BeZnO2 in P3m1 by DFT (LDA) => theoretical minimum direct band gap 2.116 eV
2H-SiC in P63mc, (10-10) surface, 13.3 Å film, hydrogen-capped by WC => theoretical minimum direct band gap 2.866 eV [measured: bulk SiC (cubic, F-43m): smallest direct gap = 6.0 eV (300 K)]
BiSb₃Se₂Te₄ in No. 8, (010)-oriented surface, d_slab = 4.2 Å by DFT (LDA) => theoretical minimum direct band gap 1.581 eV
SnO2 in P3121, (0001) surface, 8.3 Å film by DFT-PBEsol => theoretical minimum direct band gap 1.889 eV [measured: bulk SnO2 (rutile, P42/mnm): band gap = 3.8 eV (powder, UV-vis-NIR diffuse reflectance)]